- orthorhombic TiW (No. 65): PBEsol density of states N(E) averaged over approximately EF ± 0.2 eV 1.357 states/eV per atom, average Fermi velocity 4.163 10⁵ m/s
- Ag2Li2OI2 (I4/mmm): PBEsol E_form -0.85 eV atom⁻¹
- IrCo2Ga3 (P4/mmm): vdW-DF-C09 density of states N(E) averaged over approximately EF ± 0.2 eV 0.464 states/eV per atom, spin polarization near the Fermi level 17.12 %, largest atomic spin magnetic moment 0.262 μ_B
- orthorhombic ordered W0.25Mo0.75N (No. 44), -3.6% uniaxial strain along [001], other dimensions held: LDA density of states N(E) averaged over approximately EF ± 0.2 eV 0.491 states/eV per atom, E_strain 29.36 meV atom⁻¹, uniaxial stress (tension positive) -27.38 GPa
- trigonal HfVC (No. 156): MACE-MPA-0 (machine-learned potential) volume 13.5 Å3/atom
- tetragonal ordered Ta0.5Nb0.5Co3 (No. 123), at 16 GPa: PET-OMAD-S (machine-learned potential) volume 10.9 Å3/atom
- cubic rubidium aluminate (No. 227), -1.5% biaxial strain in the (110) plane: LDA conduction-band effective mass 0.38 mₑ
- 2H-CuGaO2 (P63/mmc): PBE0 calculated smallest direct gap 4.265 eV [measured: CuGaO2 (Pna21): optical gap = 1.47 eV (at an unstated temperature, by diffuse reflectance, on a powder)]
- monoclinic triiron tetraselenide (No. 12): PBEsol volume 15.2 Å3/atom [measured: volume = 17.70 Å³/atom (diffraction)]
- Mg3Cd3SeTe5 (P3m1): r²SCAN hole effective mass (harmonic mean over directions) 0.369 mₑ
- InPbS (R-3m): rev-vdW-DF2 lattice parameter along the a axis 3.762 angstrom, cell parameter along the c axis 42.84 angstrom, theoretical density 6.720 g/cm³, mean distance to the closest neighbouring atom 2.696 angstrom, shortest Pb–neighbor distance in the first coordination shell 3.040 angstrom, longest Pb bond length in the first coordination shell 3.040 angstrom
- cotunnite-type calcium hydride (No. 62), -1.6% biaxial strain in the (010) plane: PET-OMat-S (machine-learned potential) E_strain 2.052 meV atom⁻¹, ⟨σ∥⟩ (tension positive) -1.702 GPa